First-principles data

HISS gives LaPdIn2Si (Imm2) a calculated energy gap of 0.00 eV.

N12-SX gives trigonal SnHgS2 (P3m1) a calculated energy gap of 0.64 eV.

HSE06 hybrid DFT gives Ba2SSe (R-3m) (on the lattice of Pb2SSe) a calculated energy gap of 2.32 eV.

DFT (PBEsol) predicts that hexagonal VTiGe (P-62m) has a calculated energy gap of 0.00 eV.

vdW-DF-cx predicts that cubic Ag4I3Cl (Pm-3m) has a calculated energy gap of 0.23 eV.

DD-RSH-CAM gives Na2TlAsSe4 (I-42m) a calculated energy gap of 2.70 eV.

DD-r²SCANH predicts that monoclinic SrC2 (strontium carbide) (C2/m) has a calculated energy gap of 4.68 eV.

r2SCAN meta-GGA gives trigonal SrSc2TiO6 (P-3m1) a calculated energy gap of 2.10 eV.

rVV10 predicts that orthorhombic YTeI (Pmmn) has a calculated energy gap of 1.28 eV.

PBEsol+SOC predicts that tetragonal AuAlTe2 (I-42d) (remark: doubtful: the gap is so narrow that the bands may be crossed or inverted) has a calculated energy gap of 0.10 eV.

When unstrained GeO2 (rutile, P42/mnm) is measured, the band gap is 4.68 eV (10 K, optical absorption). revM06 gives α-cristobalite germanium dioxide (ε_biax = -0.5% in the (100) plane) a calculated energy gap of 7.64 eV.

HSE12s+SOC gives hexagonal WCoGe (P63mc) a calculated energy gap of 0.00 eV.